awaruite (FeNi<sub>3</sub>), (311) surface plane, 4.2 Å thick film
functional: hybrid DFT (HSE06)
remark: doubtful: it includes the strain energy of another functional's geometry
γ<sub>surf</sub>: 2.40 J m-2

NpOSe (P4/nmm), neutral O vacancy, 24-atom cell
functional: DFT (PBEsol)
density of electronic states g(E) within roughly 0.4 eV on either side of the Fermi level: 1.778 states/eV per atom
spin polarisation near the Fermi level: 99.15 %
total magnetic moment per cell: 26 Bohr magnetons
largest atomic spin magnetic moment: 2.786 Bohr magnetons

monoclinic RhIr<sub>2</sub>La<sub>4</sub> (C2/m, monoclinic), (001) surface plane, 12.6 Å thick film
functional: vdW-DF2
density of electronic states g(E) within roughly 0.2 eV on either side of the Fermi level: 0.616 states/eV per atom

orthorhombic BaS<sub>3</sub> (Aea2, orthorhombic)
functional: r²SCAN+SOC
average volume per atom: 28.6 Å3/atom
measured: BaS3 (P21212): volume 24.16 Å³/atom (diffraction)

Ta4Nb2C5 (C2/m), (110) surface, 9.0 Å film
functional: DFT (PBEsol)
density of electronic states g(E) within roughly 0.2 eV on either side of the Fermi level: 0.500 states/eV per atom

La2Ni2Ag (P4/mbm), (101) surface, 8.5 Å film
functional: DFT (r2SCAN)
vacuum work function: 2.60 eV

tetragonal Sr<sub>3</sub>SiO<sub>5</sub> (P4/ncc, tetragonal), In<sub>Sr</sub> defect (6-fold site), on 1 of 12 sublattice sites
functional: hybrid DFT (HSE06)
substitution energy E<sub>sub</sub>: 4.59 eV

rhombohedral Sn<sub>3</sub>Se<sub>4</sub> (R-3m, rhombohedral), O<sub>i</sub><sup>×</sup> defect, supercell of 28 atoms, under selenium-rich conditions
functional: SevenNet-0 (machine-learned potential)
remark: doubtful: it includes the strain energy of another functional's geometry
formation energy: 0.05 eV

rhombohedral MoBaF<sub>6</sub> (R-3m, rhombohedral)
functional: hybrid DFT (HSE06)
magnetic moment per atom: 0.25 μ_B/atom

orthorhombic Al<sub>2</sub>BaSe<sub>2</sub>Te<sub>2</sub> (Cccm, orthorhombic), V<sub>Se</sub><sup>×</sup> defect, 28 atoms per supercell, pure elements as reference
functional: hybrid DFT (HSE06)
formation energy: 3.43 eV

Sn3Ge3Se5Te (P3m1), Bi substituting for Sn (site 2 of 3), 1 in 9
functional: hybrid DFT (HSE06)
remark: doubtful: it includes the strain energy of another functional's geometry
substitution energy E<sub>sub</sub>: 0.94 eV

Ga5P3As2 (Cm)
functional: DFT (PBEsol)
polycrystalline longitudinal sound velocity: 5.554 km/s
S-wave velocity of the polycrystalline material: 3.242 km/s
elastic-constant Debye temperature T<sub>D</sub>: 387.6 K